Computed values

Formula	Space group	System	Theory	Remark	Result	observed
LiHg2TlS4	I-42m	-	GGA-PBEsol	-	elastic Debye temperature θ_D 173.1 K	-
tetragonal Ag4CuAuV2Te8	#119	-	PBE0	-	theoretical energy gap 1.85 eV	-
orthorhombic Zr2PdSi2	#71	-	PET-OMat-S (machine-learned potential)	without LO-TO splitting	highest phonon wavenumber at q = 0 (without LO–TO splitting) 414 1/cm	-
Ni2B	I4/mcm	+4.5% shear strain between [001] and [100]	SCAN+rVV10	-	density of states within about 0.2 eV of the Fermi energy 0.575 states/eV per atom	-
tetragonal K5AgO2Po	#123	-	HISS	doubtful	CBM effective mass 0.55 m₀	-
monoclinic Ca3Ag4In2	#12	-	OFR2	doubtful: it includes the strain energy of another functional's geometry	enthalpy of formation -0.33 eV per atom	-
Fe3CoPtNi7	Pmmm	-	rMS-RPBEl	-	net spin moment 1.33 μ_B/atom	-
BaTi2SnO6	P4/mmm	-	LDA+SOC	-	theoretical smallest direct gap 1.468 eV	-
trigonal MoMnTe4	#164	-	rev-vdW-DF2	-	atomic volume 25.4 Å^3/atom	-
Fe8Pt6CoPd	P-1	at 15 GPa	r²SCAN	-	maximum first-shell Pt–neighbour separation r_max 2.755 Å; (V − V_0)/V_0 -6.066 %	-
L12 TiPd3	#221	-2% isotropic strain within the (111) plane	GGA-PBEsol	-	atomic volume 14.1 Å^3/atom	unstrained TiPd3 (Pm-3m): volume 13.94 Å³/atom (diffraction)
Pd3C	R-3c	-	PET-OMat-S (machine-learned potential)	-	atomic volume 13.4 Å^3/atom	-
cubic RuNiCoGa	#216	-	HSE	-	density of states within about 0.2 eV of the Fermi energy 0.517 states/eV per atom; spin polarization near the Fermi level -64.19 %; maximum atom-resolved spin moment 1.892 μB	-
C8H20AuF6N4P	C2/m	at 4 GPa	HSE06+D3	-	atomic volume 7.9 Å^3/atom	C8H20AuF6N4P (C2/m) at ambient pressure: volume 9.40 Å³/atom (90 K, diffraction)
tetragonal Sc2Ru4GaSn	#123	-	PET-MAD-S 1.6 (machine-learned potential)	-	softest optical mode frequency at q = 0 (negative if unstable) 106.2 1/cm	-
orthorhombic Y3Si7	#65	-	GGA-PBEsol	-	atomic volume 18.4 Å^3/atom	-